DFT results

compound; space group; system; method; remark; result; experimental value
tetragonal GeH2 (germanium dihydride); P43212; +2.25% shear deformation between [100] and [001]; HSE06@PBE; -; calculated bandgap energy 1.54 eV; -
hexagonal CaSeO4 (calcium selenate); P6222; -; MACE-MPA-0 (machine-learned potential); without LO-TO splitting; highest-frequency Γ mode without LO–TO splitting 849 cm^-1; -
Mn2PAsS6; -; 2D sheet; GGA-PBE; -; "a 5.985 angstrom; average distance from each atom to its closest neighbor 2.203 angstrom; thickness between the outermost atoms 3.106 angstrom"; -
monoclinic TiSiC2; Cm; -; SevenNet-0 (machine-learned potential); -; lowest zone-center optical phonon frequency (negative if imaginary) 112.8 cm^-1; -
monoclinic GeHf2O6; C2; -; GGA-PBE; -; incompressibility 9 GPa; -
gray elemental selenium; -; -1% [11-20] uniaxial strain; PBE+D3(BJ); doubtful: it relaxed to a cell whose proportions differ from the given one's by over 8%; "hole effective mass (harmonic mean over directions) 0.232 m₀; strain energy 0.204 meV atom⁻¹; stress along the uniaxial loading direction (positive for tension) -0.234 GPa"; unstrained Se (trigonal, P3121): hole mass 1.4 m_e (density-of-states)
cubic InBa; Pm-3m; -; PET-OMat-S (machine-learned potential); without LO-TO splitting; highest-frequency Γ mode without LO–TO splitting 83 cm^-1; -
hexagonal Ni4GeSi; P-6m2; -; GGA-PBEsol; -; electronic DOS in a window of about ±0.2 eV centered on the Fermi energy 0.613 states/eV per atom; -
TiWC; P3m1; +2% biaxial strain in the (10-10) plane; r²SCAN; -; "cell parameter along the c axis 4.917 angstrom; mass density 10.49 g/cm3; average distance from each atom to its closest neighbor 2.116 angstrom; minimum first-shell distance around Ti 2.108 angstrom; first-shell Ti bond distance (max.) 2.139 angstrom; (10-10) out-of-plane strain -1.381 %"; -
fcc copper; -; under biaxial strain of +2% in the (001) plane, other dimensions fixed; r²SCAN; -; calculated bandgap energy 0.00 eV; unstrained Cu (Fm-3m): band gap 0 eV (a metal, no gap)
rhombohedral NiClI; R3m; 1 GPa; PBE+D3(BJ); -; lowest zone-center optical phonon frequency (negative if imaginary) 112.2 cm^-1; -
vacancy-ordered double perovskite Cs2PbCl6; Fm-3m; +1.5% uniaxial strain along [111]; HSE06@PBE; -; calculated bandgap energy 2.56 eV; -
zinc-blende ZnS; F-43m; +1.5% uniaxial strain along [111]; GGA-PBEsol; -; static relative permittivity 9.1; unstrained ZnS (sphalerite, F-43m): static permittivity 8.3 (mineral)
MgZnCl4; C2/m; +1.6% biaxial strain in the (100) plane, other dimensions held; DFT-LDA; doubtful: it includes the strain energy of another functional's geometry; strain energy 11.82 meV atom⁻¹; -
orthorhombic NbTiGe2; Amm2; -; GGA-PBEsol; -; "v_t (polycrystal) 2.444 km s⁻¹; elastic-constant Debye temperature T_D 324.1 K"; -
rhombohedral Pd4GeSi3; R3; -; MACE-MPA-0 (machine-learned potential); -; elastic modulus C44 6.95 GPa; -
ZrHfO4; P4/mmm; at 10 GPa; GGA-PBEsol; -; volumetric strain -3.512 %; -
orthorhombic Cd5S4Se; Immm; -; MACE-MPA-0 (machine-learned potential); -; incompressibility 67 GPa; -
α-Ti; P63/mmc; -; GGA-PBE; -; "ab-plane ρ × λ 12.75 10⁻¹⁶ Ω m²; ρ_0 × λ (∥ c) 10.23 10⁻¹⁶ Ω m²; Hill-averaged Poisson ratio 0.321; longitudinal sound speed in the polycrystalline material 6.121 km s⁻¹; v_t (polycrystal) 3.145 km s⁻¹; elastic-constant Debye temperature T_D 405.1 K"; Poisson's ratio 0.34 (hcp), longitudinal speed of sound 6021 m/s, or 6.021 km/s (hcp, polycrystal), transverse speed of sound 3.12 km/s (at room temperature), Debye temperature 420 K (α, calorimetric)
rhombohedral YLiTe2; R-3m; fixed LiSbTe2 cell; r²SCAN; -; calculated E_g^dir 2.367 eV; -
tetragonal In2CuTe4; I-4; under biaxial strain of +2% in the (100) plane, other dimensions fixed; GGA-PBEsol; -; "electronic DOS in a window of about ±0.2 eV centered on the Fermi energy 0.547 states/eV per atom; strain energy 4.325 meV atom⁻¹; avg. in-plane stress (+ = tension) 1.211 GPa"; -
orthorhombic Zr2SrBaO6; Amm2; biaxially strained by +3% in the (001) plane; GGA-PBEsol; -; calculated bandgap energy 2.86 eV; -
ZrSSe; P3m1; on the lattice of SnSSe; PBE+D3(BJ); -; "elastic modulus C33 38.85 GPa; elastic modulus C44 8.55 GPa"; -
cubic TaPb2RuO6; Fm-3m; -; GGA-PBE; -; "mass density 10.05 g/cm3; average distance from each atom to its closest neighbor 2.174 angstrom; a 8.061 angstrom; average nearest-neighbor distance at the 6-coordinate Ru site 2.029 angstrom"; -
monoclinic Cd2AsPTe6; Cm; -1.5% [010] uniaxial strain; PBE+D3(BJ); -; mean atomic volume 30.3 Å^3/atom; -
1T-HfS2; P-3m1; +2% biaxial strain in the (0001) plane, other dimensions held; PET-OMat-S+D3(BJ) (machine-learned potential); -; "strain energy 9.038 meV atom⁻¹; avg. in-plane stress (+ = tension) 3.283 GPa"; -
tetragonal AlSc2YN4; I-4m2; -; GGA-PBE; -; hole effective mass (harmonic mean over directions) 0.346 m₀; -
low-cristobalite gallium(III) phosphate; -; -; SevenNet-0 (machine-learned potential); -; mean atomic volume 15.1 Å^3/atom; volume 13.89 Å³/atom (diffraction)
rutile vanadium(IV) oxide; P42/mnm; ↑↓↑↓ spin stacking of (001) planes; GGA-PBE; doubtful: the cell isn't fully relaxed; "electronic DOS in a window of about ±0.4 eV centered on the Fermi energy 0.778 states/eV per atom; maximum spin magnetic moment on a single atom 0.236 μ_B; ΔE with respect to the FM-initialized state 105.7 meV per V atom"; -
monoclinic In3Sb3P4As2; Cm; -; PBE+D3(BJ); doubtful: it includes the strain energy of another functional's geometry; heat of formation 0.13 eV atom⁻¹; -
Fe7Co; Cmmm; +3.6% shear strain between [010] and [001]; MEAM (force field); -; "strain energy 1.734 meV atom⁻¹; shear stress σ_s 1.309 GPa"; -
Th3Si2; P4/mbm; -; r²SCAN; -; electronic DOS in a window of about ±0.2 eV centered on the Fermi energy 0.793 states/eV per atom; -